formula; space group; case; method; remark; average volume per atom [Å³ per atom]; experiment
Mn2PbO4; Ama2; -; PBE+U; -; 16; -
Nb2W2Se5Te3; Pm; -; r2SCAN+D3(BJ); -; 23; -
SnSSe; P21/m; +1.6% biaxial strain in the (100) plane; rVV10; -; 26; -
AlOCl; Pmmn; +1% strain applied along the [100] axis; r2SCAN+rVV10; -; 15; unstrained AlOCl (Pmmn): volume = 16.71 Å³/atom (diffraction)
HgCd3S3Te; Cm; -; GGA-PBEsol; -; 27; -
RuNiCu2; P4/mmm; under 6 GPa pressure; revPBE; -; 12; -
SnGeSiO6; P2; -; rigid-ion Morse (force field); -; 18; -
δ′-Ti2N; I41/amd; (001) in-plane biaxial strain of -2%; PET-OMAD-S (machine-learned potential); -; 12; unstrained Ti2N (I41/amd): volume = 12.58 Å³/atom (diffraction)
CuAu-ordered InGaSb2; P-4m2; -2% biaxial strain in the (001) plane; GGA-PBEsol; -; 31; -
K2TaNbO6; P4mm; (001) in-plane biaxial strain of -2%; r²SCAN; -; 13; -
ScTe; P63/mmc; +2% strain applied along the [0001] axis; AM05; -; 25; unstrained ScTe (P63/mmc): volume = 24.71 Å³/atom (293 K, diffraction)
In2GaAlO6; P-6m2; -; PET-OMat-S (machine-learned potential); -; 12; -
Zn4HfGeSi2N8; P1; -; PET-OMat-S (machine-learned potential); -; 12; -
SnGe2Te3; P-3m1; +1% biaxial strain in the (0001) plane; GGA-PBEsol; -; 28; -
ordered Ge0.75Si0.25O2; Cmmm; -; MACE-MPA-0 (machine-learned potential); -; 9; -
Cu2AgSn2; P3m1; -; RPBE; -; 20; -
Ti2V2Si3Pd; Pm; +2% strain applied along the [001] axis; MACE-MPA-0 (machine-learned potential); -; 15; -
TiWCu2; P4/mmm; -; GGA-PBEsol; -; 14; -
SnSi4Ge5; I-4m2; -1% uniaxial strain along [110]; GGA-PBEsol; -; 22; -
4H-SiC; -; (0001) in-plane biaxial strain of +1.6%; GFN1-xTB (tight binding); -; 12; unstrained SiC (R3m): volume = 10.33 Å³/atom (diffraction)
ordered In0.5Ga0.5P; P3m1; (0001) in-plane biaxial strain of -1.6%; MACE-MPA-0 (machine-learned potential); -; 23; -
Fe2CoPd; Pmmm; -; SevenNet-0 (machine-learned potential); doubtful: it relaxed to a cell whose proportions differ from the given one's by over 8%; 13; -
MoCoSi; Amm2; +0.5% strain applied along the [001] axis; PET-OMAD-S (machine-learned potential); -; 12; -
CoFe3; P4/mmm; -; MACE-MPA-0 (machine-learned potential); -; 12; -